formula & space group & case & observed & functional & remark & V/N [Å3/atom] \\
\hline
L12 Pt3Zn & Pm-3m & +3% uniaxial strain along [001] & unstrained Pt3Zn (Pm-3m): volume 14.75 Å³/atom (diffraction) & r2SCAN & - & 15 \\
Sc2Fe2N3Cl3 & P-6m2 & - & - & PBE & not the ground state & 16 \\
WMo4As4P & Cm & under biaxial strain of +1.6% in the (001) plane & - & PBEsol & - & 16 \\
KBiNb2O6 & Amm2 & - & - & SevenNet-l3i5 (machine-learned potential) & - & 14 \\
FeNi & Pm-3m & - & FeNi (P4/mmm): volume 11.49 Å³/atom (diffraction) & AM05 & - & 11 \\
Au4InSn & C2 & - & - & PBEsol & - & 19 \\
rhombohedral Bi2Se3 & - & under biaxial strain of +1% in the (0001) plane & unstrained Bi2Se3 (R-3m): volume 28.38 Å³/atom (diffraction) & GFN1-xTB (tight binding) & - & 26 \\
Co & Fm-3m & - & volume 11.13 Å³/atom (291 K, diffraction) & PBEsol & - & 10 \\